Experiment gives RuSc (Pm-3m) a = 3.203 Å (experimental lattice constant quoted from earlier work). With DFT (r2SCAN), we obtain for B2 RuSc a cell parameter a of 3.1935 Å.
Calculations on wurtzite AlN co-doped with Ca (8.33% of cation sites) and Si (8.33% of cation sites) (zero stress, one Al40Ca4Si4N48 special quasirandom structure (SQS)) with DFT (LDA) (remark: not checked against measurements) yield an a-axis lattice constant of 3.124 Å and a lattice parameter c of 5.000 Å.
Calculations on polar orthorhombic (Pca21) Hf0.5Zr0.5O2 with Nd on 18.8% of the cation sites and compensating vacancies on 4.69% of the O sites (stress-free, one quasi-random Hf13Zr13Nd6O61 cell) with r2SCAN+rVV10 (remark: not checked against measurements; the polar phase is strongly distorted) yield an a-axis lattice constant of 5.255 Å, a unit-cell dimension along the b axis of 5.150 Å and a lattice parameter c of 5.176 Å.
When SrAg2Si2 (I4/mmm) is measured, a = 4.38, c = 10.48 Å (ThCr2Si2 type, X-ray diffraction). With DFT-PBEsol, we obtain for SrAg2Si2 (I4/mmm) a cell parameter a of 4.3354 Å and a c of 10.3898 Å.
Calculations on SrHfO3 (perovskite, 8 f.u. cell, 2 Ba in place of Sr) (single quasirandom supercell, fully relaxed at zero pressure, P21/m phase, pseudocubic lattice parameters a ≤ b ≤ c) with r2SCAN+rVV10 (remark: not checked against measurements) yield an a-axis lattice constant of 4.092 Å, a length of lattice vector b of 4.094 Å, a c of 4.116 Å, a V_f.u. of 68.95 Å³ and a mean metal–anion–metal bridging angle between octahedra of 161.6 °.
Calculations on perovskite SrTiO3 with 1 Ba for Sr in 4 formula units ((001) film clamped to the lattice of SrVO3, space group Cmm2, pseudocubic axes a ≤ b) with DFT-PBEsol (remark: not checked against measurements; for one orientation of the dopants) yield an a-axis lattice constant of 3.811 Å, a length of lattice vector b of 3.811 Å, a c of 4.058 Å, a V_f.u. of 58.93 Å³ and a mean metal–anion–metal bridging angle between octahedra of 170.3 °.
With DFT (r2SCAN), we obtain for Co (P63/mmc) a cell parameter a of 2.469 Å and a c of 4.014 Å.
With DFT (r2SCAN), we obtain for cubic InPd3 (#221) a cell parameter a of 3.999 Å.
Calculations on calcium-doped HfO2 in the polar Pca2_1 phase, Ca on 3.12% of cation sites with compensating V_O on 1.56% of O sites ((111) layer biaxially strained by -3%, one Hf31CaO63 quasirandom cell, no configurational averaging) with DFT (LDA) (remark: not checked against measurements) yield an a-axis lattice constant of 5.120 Å, a unit-cell dimension along the b axis of 4.933 Å and a lattice parameter c of 4.972 Å.
With DFT (r2SCAN), we obtain for rock salt AlN with Ca on 25% of the cation sites and Zr on 25% of the cation sites (stress-free, one quasi-random Al24Ca12Zr12N48 cell) (remark: not checked against measurements) an a-axis lattice constant of 4.490 Å.
With hybrid DFT (HSE06), we obtain for wurtzite AlN co-doped with In (4.17% of cation sites) and La (4.17% of cation sites) (zero stress, one Al44In2La2N48 special quasirandom structure (SQS)) (remark: not checked against measurements) an a-axis lattice constant of 3.160 Å and a lattice parameter c of 5.053 Å.
With DFT (r2SCAN), we obtain for polar orthorhombic (Pca21) Hf0.75Zr0.25O2 (stress-free, one quasi-random Hf24Zr8O64 cell) an a-axis lattice constant of 5.257 Å, a unit-cell dimension along the b axis of 5.040 Å and a lattice parameter c of 5.069 Å.
With DFT-PBEsol, we obtain for the polar o-phase of ZrO2 (Pca2₁) ((011) film, equibiaxial strain -1% (tensile positive)) (remark: not checked against measurements) an a-axis lattice constant of 5.204 Å, a unit-cell dimension along the b axis of 5.052 Å and a lattice parameter c of 5.065 Å.
With r2SCAN+rVV10, we obtain for zinc blende Al0.67Sc0.33N with Mg on 8.33% of the cation sites and Hf on 8.33% of the cation sites (stress-free, one quasi-random Al24Sc16Hf4Mg4N48 cell) (remark: not checked against measurements) an a-axis lattice constant of 4.607 Å.
With DFT (LDA), we obtain for a rutile TiO2 supercell (8 formula units) with 4 Ga and 4 Ta substituting for Ti atoms (minimum-energy configuration among those sampled, fully optimized, P-421m symmetry, axes as in undistorted rutile, ordered a ≤ b) (remark: not checked against measurements) an a-axis lattice constant of 4.601 Å, a length of lattice vector b of 4.601 Å, a c of 3.011 Å and a V_f.u. of 31.87 Å³.
Calculations on layered hexagonal (held flat) Al0.75Sc0.25N with La on 8.33% of the cation sites (clamped to the wurtzite phase's (0001) plane at -1% biaxial strain, one quasi-random Al32Sc12La4N48 cell) with DFT (LDA) (remark: not checked against measurements) yield an a-axis lattice constant of 3.239 Å and a lattice parameter c of 4.592 Å.